Calculated properties

With PBE, we obtain for Li₂TaNbO₆ (R3̄) ((0001) biaxial strain, ε = +1.6%) a calculated E_g^dir of 3.001 eV. Calculations on ceria (CeO₂) with PBEsol yield a calculated E_g^dir of 1.996 eV. In experiments on CeO2 (Fm-3m), the smallest direct gap is 3.37 eV (fluorite, powder, diffuse reflectance). With HSE06@PBE, we obtain for NaGeI₃ (R3m) a calculated E_g^dir of 1.460 eV. With HSE06, we obtain for cubic lead zirconate a calculated E_g^dir of 3.486 eV. With AM05, we obtain for BaFCl (F-43m) a calculated E_g^dir of 6.067 eV. Calculations on a nanosheet of yttrium oxybromide (with the lattice vectors of SbOBr) with HSE06 yield a calculated E_g^dir of 6.100 eV. Calculations on HfTiZr2O8 (P-42m) (+3% uniaxial strain along [001], other dimensions held) with HSE06 yield a calculated E_g^dir of 5.059 eV. Calculations on SrSnZr₂O₆ (P4/mmm) with PBE yield a calculated E_g^dir of 2.845 eV. Calculations on Zr₄GeO₁₀ (Immm) with r²SCAN yield a calculated E_g^dir of 1.778 eV. Calculations on Hf2ZrTiO8 (I-42m) (-1.6% uniaxial strain along [100]) with PBEsol yield a calculated E_g^dir of 3.466 eV. Calculations on Pb₃HfTi₂O₉ (Cm) with LDA yield a calculated E_g^dir of 2.420 eV. Calculations on BiSbSeTe₂ (R3m) with HSE06@PBE (remark: doubtful: the gap is so narrow that the bands may be crossed or inverted) yield a calculated E_g^dir of 0.029 eV.